Simulation summary

At the r²SCAN level, the HfTiCN(11-20) surface (space group R3m, #160) (d_slab = 9.4 Å) shows a calculated bandgap energy of 0.00 eV. According to LDA, a neutral In vacancy (site 2 of 2) in InAl2Sb3 (space group P1) (24-atom cell, from the pure elements) (remark: doubtful: it includes the strain energy of another functional's geometry) has a defect formation enthalpy ΔH_f of 2.64 eV. According to r²SCAN, germanium (space group Ia-3, #206) has an average volume per atom of 21.1 Å3/atom. Experiment gives Ge (Fd-3m) a volume of 22.64 Å³/atom (298 K, diffraction). At the r²SCAN level, the orthorhombic palladium monosilicide(010) surface (d_slab = 5.2 Å) (remark: doubtful: it includes the strain energy of another functional's geometry) shows a surface formation energy of 1.43 J/m². According to PET-OMAD-S+D3(BJ) (machine-learned potential), Cd2SeS (space group P-4m2) has a Hill shear modulus of 13.96 GPa, an aggregate Young's modulus Y (VRH) of 38.90 GPa, a CdSe–CdS mixing energy (F-43m endmembers as reference) of 4.604 meV per atom, an isotropic Poisson ratio (VRH) of 0.393, an aggregate compressional wave velocity V_P of 3.817 km s⁻¹ and a polycrystalline transverse sound velocity of 1.601 km s⁻¹. At the revPBE level, β-tin silicon (space group I4₁/amd, #141) shows a mean density of states in a window of roughly ±0.4 eV centred on E_F of 0.388 states/eV per atom. At the GGA-PBEsol level, Ga3PAs2 (space group Imm2) shows an average volume per atom of 21.8 Å3/atom. At the GGA-PBEsol level, a neutral S vacancy (V_S) (site 3 of 3) in Cd₄S₃Se (space group P3m1, #156) (vs. pure elements, 32 atoms/cell) shows a defect formation enthalpy ΔH_f of 2.67 eV. At the PW91 level, the (010) surface of SnGeO4 (space group P21/c) (7.0 Å film) shows an E_vac − E_VBM of 8.15 eV. According to GGA-PBE, a neutral Li interstitial defect (Liᵢ) in zinc germanate (space group I-42d, #122) (28-atom supercell) has a calculated largest energy gap near the Fermi level of 1.968 eV and a calculated energy gap between occupied and unoccupied states of 0.000 eV. As measured, undoped Zn2GeO4 (R-3) has a band gap of 4.68 eV. At the r²SCAN level, the GaPtCa(010) surface (space group Pnma, #62) (d_slab = 8.8 Å) shows a mean density of states in a window of roughly ±0.2 eV centred on E_F of 0.536 states/eV per atom. According to LDA (VWN), CdPb2Cl6 (space group P-31m) has a harmonic mean of the directional hole effective masses of 0.715 m_0. According to HSE06@PBE, a (110) film of SiS2 (about 10 Å thick, with Te for the outermost S) has an electron affinity of 3.85 eV. According to PET-OMat-S (machine-learned potential), Pt₂GeSi (space group P2₁/m, #11) has an average volume per atom of 16.1 Å3/atom. According to GGA-PBEsol, InAlB₆N₈ (space group Cm, #8) has a mean Al–neighbor distance (4 nearest neighbors) of 1.917 Å and a mean In–neighbor distance (4 nearest neighbors) of 2.063 Å. According to PBE0@PBE, the ZB indium(III) phosphide(110) surface (d_slab = 4.2 Å) has a calculated smallest direct gap of 3.216 eV. As measured, bulk InP (F-43m) has a band gap of 1.35 eV (300 K).